Computed values

La2YTi in Pmmm, on the lattice of La2YSc | r2SCAN (remark: doubtful) | average band velocity magnitude at E_F 2.366 10⁵ m/s
Rh2Cr in P6_3/mmc | HSE06 | mean atomic volume 12.8 Å³/atom
ordered Cd0.25Mg0.75O in R-3m | r2SCAN | single-crystal elastic constant C33 334.1 GPa | single-crystal elastic constant C44 86.44 GPa | isotropic Poisson ratio (VRH) 0.244 | polycrystalline longitudinal elastic wave velocity v_l 7.585 km/s | transverse sound velocity v_t of the polycrystalline aggregate 4.415 km/s | Debye temperature (elastic) 671.8 K
ordered In0.25Al0.75N in Pm, under biaxial strain of -1% in the (010) plane | r2SCAN | longest N–neighbour distance in the first coordination sphere 2.148 Å | (010) out-of-plane strain 0.691 %
antiperovskite Mg3NBi | TM | E_form -0.57 eV per atom
ordered Ga0.5Al0.5As in Pmm2 | PET-OMat-S (machine-learned potential) | mean atomic volume 23.7 Å³/atom
silver aluminium diselenide (AgAlSe2) in P3m1, under biaxial strain of -1.5% in the (0001) plane | PET-OMat-S (machine-learned potential) | mean atomic volume 21.5 Å³/atom [expt.: unstrained AgAlSe2 (I-42d): volume 23.83 Å³/atom (diffraction)]
PbSi3Ge4 in R3m, under biaxial strain of -0.75% in the (0001) plane | PBEsol | lowest ω_opt(Γ) (< 0 if imaginary) 30.36 cm-1
RuNiCaGe2 in I-4m2 | r2SCAN | 300 K lattice-scattering resistivity in the basal plane 18.73 uOhm cm | phonon contribution to the c-axis resistivity at room temperature 12.15 uOhm cm | electron-phonon coupling constant λ 0.221 | conduction-electron mean free path at room temperature 11.59 nm
Ru7Rh in Fmm2 | TM | calculated E_g 0.00 eV
Sn2AcKSe4 in I4/mmm | PET-MAD-S 1.6 (machine-learned potential) | mean atomic volume 30.2 Å³/atom
In2AlN3 in P-3m1, -2.4% biaxial strain in the (0001) plane, other dimensions held | CHGNet 0.3.0 (machine-learned potential) | E_strained − E_unstrained 19.62 meV atom⁻¹ | average in-plane stress (tensile positive) -12.40 GPa